Calculated properties

We ran rev-vdW-DF2 on Sn₂SeTe₃ in P3m1 (fixed Mo₂SeTe₃ cell) and found that its N(E) within ~0.2 eV of E_F is 0.672 states/eV per atom.

When NbTi₃Ge₄ in Pmmm (sheared by +1.5% between the [100] and [001] axes) is calculated with GGA-PBEsol, the calculated band gap is 0.0 eV.

We ran LDA on HfO₂ in P4₂/nmc (+2% [001] uniaxial strain) and found that its volume per atom is 11 Å^3/atom. In experiments on unstrained HfO2 (P21/c), the volume is 11.53 Å³/atom (diffraction).

We ran GFN1-xTB (tight binding) on W₄SSe₇ in P3m1 and found that its electron effective mass is 0.69 m_0.